DFT results

When ZrCrCN (P3m1) is calculated with PBEsol, the density of states N(E) averaged over approximately EF ± 0.4 eV is 0.682 states/eV per atom, the near-EF spin polarization is 50.75 % and the maximum atom-resolved spin moment is 1.398 μ_B.
We ran PET-OMat-S (machine-learned potential) on RbAuTe (Pmma) (remark: doubtful: it relaxed to a cell whose proportions differ from the given one's by over 8%) and found that its average volume per atom is 39.3 Å^3/atom. Experiment gives it a volume of 36.20 Å³/atom (diffraction).
When cubic CsPbBr3 (Pm-3m) is calculated with HSE06@PBE, the calculated bandgap is 2.26 eV.
We ran revPBE on HfZrW2N4 (P-6m2) (1:1 superlattice) (remark: doubtful: it includes the strain energy of another functional's geometry) and found that its enthalpy of formation is -0.71 eV/atom.
When a nanosheet of MoTe2 (180°-twisted bilayer, Te-on-Te stacking) is calculated with rev-vdW-DF2, the calculated bandgap is 1.09 eV.
We ran PBE on ordered NiSe0.5S0.5 (P-6m2) (3:3 superlattice) and found that its calculated density is 6.557 g/cm3, its nearest-neighbor distance averaged over all atoms is 2.437 angstrom, its lattice parameter a is 3.567 angstrom, its c is 15.75 angstrom, its average nearest-neighbor distance around S (CN = 6) is 2.415 angstrom and its average nearest-neighbor distance around Se (CN = 6) is 2.470 angstrom.
We ran LDA on MnSSe (P2/m) (remark: doubtful: it includes the strain energy of another functional's geometry) and found that its enthalpy of formation is -0.48 eV/atom.
When Nb2CN (P4/nmm) is calculated with r2SCAN, the calculated bandgap is 0.00 eV.